Computed values

compound; space group; method; result; experiment
orthorhombic Ir4 Ni2 Ti1 W1; Amm2, no. 38; r2SCAN; "maximum local magnetic moment 0.41 μB; magnetization 0.13 T; absolute spin polarisation at the Fermi level 4 %; magnetic energy difference ΔE = E_other − E_FM (lowest-energy other order) 11 meV per magnetic atom"; -
FeSb3; Im-3; r2SCAN; "maximum local magnetic moment 1.70 μB; magnetization 0.00 T; absolute spin polarisation at the Fermi level 0.0 %; magnetic energy difference ΔE = E_other − E_FM (lowest-energy other order) -42 meV per magnetic atom"; -
cubic F2 Pd1; Pa-3, no. 205; HSE06; "maximum local magnetic moment 1.46 μB; magnetization 0.00 T; magnetic energy difference ΔE = E_other − E_FM (lowest-energy other order) -49 meV per magnetic atom"; -
monoclinic Fe1 Mo1 O5 P1; C2/c, no. 15; r2SCAN; "maximum local magnetic moment 3.46 μB; magnetization 0.00 T; magnetic energy difference ΔE = E_other − E_FM (lowest-energy other order) -58 meV per magnetic atom"; -
hexagonal Gd4CH2Se3; P6_3/mmc, no. 194; PBE; "maximum local magnetic moment 6.89 μB; magnetization 0.00 T; magnetic energy difference ΔE = E_other − E_FM (lowest-energy other order) -2 meV per magnetic atom"; -
orthorhombic Co1 H3 Zr1; Cmcm, no. 63; PBE; "maximum local magnetic moment 0.62 μB; magnetization 0.00 T; absolute spin polarisation at the Fermi level 0.0 %; magnetic energy difference ΔE = E_other − E_FM (lowest-energy other order) -7 meV per magnetic atom"; -
Cr2Al; I4/mmm; r2SCAN; "maximum local magnetic moment 2.38 μB; magnetization 0.00 T; absolute spin polarisation at the Fermi level 0.0 %; magnetic energy difference ΔE = E_other − E_FM (lowest-energy other order) -279 meV per magnetic atom"; ordered moment = 1.06 μB (tetragonal MoSi2 type, for Cr, 298 K, powder neutron diffraction)
monoclinic Co1 H1 Mn1 O4; Pm, no. 6; r²SCAN+U; "maximum local magnetic moment 2.57 μB; magnetization 0.00 T; magnetic energy difference ΔE = E_other − E_FM (lowest-energy other order) -7 meV per magnetic atom"; -
MnPtO4; I41md; r2SCAN; "maximum local magnetic moment 2.40 μB; magnetization 0.00 T; magnetic energy difference ΔE = E_other − E_FM (lowest-energy other order) -31 meV per magnetic atom"; -
ScCrTe3; Fddd; r2SCAN; "maximum local magnetic moment 3.18 μB; magnetization 0.25 T; magnetic energy difference ΔE = E_other − E_FM (lowest-energy other order) 6 meV per magnetic atom"; -
double perovskite Mn2FeReO6; -; r2SCAN; "maximum local magnetic moment 4.07 μB; magnetization 0.34 T; absolute spin polarisation at the Fermi level 100 %; magnetic energy difference ΔE = E_other − E_FM (lowest-energy other order) -24 meV per magnetic atom"; ordered moment = 4.86 μB (for Fe, 1.5 K, neutron powder diffraction), saturation moment per atom = 0.5 μB (magnetisation)
hexagonal B6 Cr1 Ta2; P6/mmm, no. 191; r2SCAN; "maximum local magnetic moment 2.40 μB; magnetization 0.36 T; absolute spin polarisation at the Fermi level 5 %; magnetic energy difference ΔE = E_other − E_FM (lowest-energy other order) 14 meV per magnetic atom"; -